First-principles data

1. InIrO₄ (100) in #13: r2SCAN+rVV10 work function φ 6.6 eV
2. HfSeI in Pmmn, (001) surface: r2SCAN meta-GGA surface formation energy 0.0 J m-2
3. Ba₂Cu₂S₃ in #12, Cu interstitial (Cuᵢ): the study of a defect (r2SCAN+rVV10, against HSE06's band edges) ΔEf of the defect at midgap under optimal growth conditions for its formation 0.91 eV, interstitial formation energy at mid-gap (elemental reference) 0.91 eV
4. Cd₂MgSe₄Zn in #82, P substitutional on Se (P_Se): the study of a defect (r2SCAN+rVV10, against HSE06's band edges, with one trapped carrier's self-interaction removed) ΔEf of the defect at midgap under optimal growth conditions for its formation 1.08 eV
5. Li₂Se₂Sr in #164: r2SCAN meta-GGA calculated direct band gap 3.80 eV
6. O₆Sn₃W in #15: r2SCAN+rVV10 D_calc 6.50 g/cm3, energy relative to competing phases 35 meV/atom, cohesive energy (E_coh) 5.39 eV/atom
7. Be₂Gd₂GeO₇ in #113: an estimate of Ce³⁺'s light (PBEsol ΔSCF and a learned potential's force constants) Ce(III) luminescence Stokes shift (est.) 0.15 eV, predicted full width at half maximum of each of the two Ce³⁺ emission sub-bands at 300 K 170 meV
8. Sc₅Si₄ in #62: GGA-PBEsol net spin moment 0.0 μB/atom